DFT results

When TiPdAu (space group I4mm) is calculated with r²SCAN+SOC, the volume is 16 Å3/atom.
We ran DFT-PBEsol on CSn2Pb (space group Pmn2_1) and found that its volume is 26 Å3/atom.
Measurements on Sr2CoWO6 (P21/c) find a volume of 12.39 Å³/atom (diffraction). We ran DFT-PBEsol on Sr2CoWO6 (space group I4/m) (remark: not the ground state) and found that its volume is 12 Å3/atom.
When LaRhSn2 (space group P2_1/m) is calculated with DFT-PBEsol, the volume is 23 Å3/atom.
We ran DFT-PBEsol on ordered TaTe2.5Se1.5 (space group Pm) and found that its volume is 26 Å3/atom.
When TaMoS4 (space group Pmma) is calculated with rVV10, the volume is 19 Å3/atom.
When Mg4SnGe3N8 (space group P1) is calculated with hybrid DFT (HSE06), the volume is 12 Å3/atom.
When SrCaAg (space group C2/m) is calculated with r²SCAN+SOC, the volume is 35 Å3/atom.
We ran hybrid DFT (HSE06) on Mg2Ge2Sb3As (space group C2) and found that its volume is 29 Å3/atom.
When GaAlSSe2 (space group Cc) is calculated with DFT (r2SCAN), the volume is 24 Å3/atom.
We ran HSE06+D3(BJ) on Pt2PdTe4Se2 (space group Cm) and found that its volume is 22 Å3/atom.
We ran PET-OMat-S (machine-learned potential) on VNbO4 (space group P-421m) and found that its volume is 12 Å3/atom.
When Ti2NiAl (space group I4/mmm) is calculated with PET-OMat-S (machine-learned potential), the volume is 15 Å3/atom.
Measurements on HfGeO4 (I41/a) find a volume of 10.34 Å³/atom (diffraction). We ran DFT (r2SCAN) on HfGeO4 (space group I4_1/amd) and found that its volume is 12 Å3/atom.
When CrMoPt6 (space group P-6m2) is calculated with DFT (r2SCAN), the volume is 15 Å3/atom.
We ran DFT (r2SCAN) on V2MoFe (space group Fm-3m) and found that its volume is 13 Å3/atom.
We ran OFR2 on CaAg4Bi (space group F-43m) and found that its volume is 21 Å3/atom.
When TaMoC2 (space group P2) is calculated with PET-OMAD-S (machine-learned potential), the volume is 11 Å3/atom.
We ran DFT-PBEsol on Sn4Hg2SeS2Te3 (space group Pm) and found that its volume is 29 Å3/atom.
When NbPt7 (space group P-1) is calculated with MACE-MPA-0 (machine-learned potential), the volume is 16 Å3/atom.
When mu-Nb7Fe6 is calculated with DFT-PBEsol, the volume is 14 Å3/atom.
When NbW3Mo (space group Fmm2) is calculated with MACE-MPA-0 (machine-learned potential), the volume is 16 Å3/atom.
When TaCo8 (space group I4/mmm) is calculated with EAM (force field), the volume is 12 Å3/atom.
We ran PET-MAD-S 1.6 (machine-learned potential) on Ga3AlAs3Sb (space group Cm) and found that its volume is 24 Å3/atom.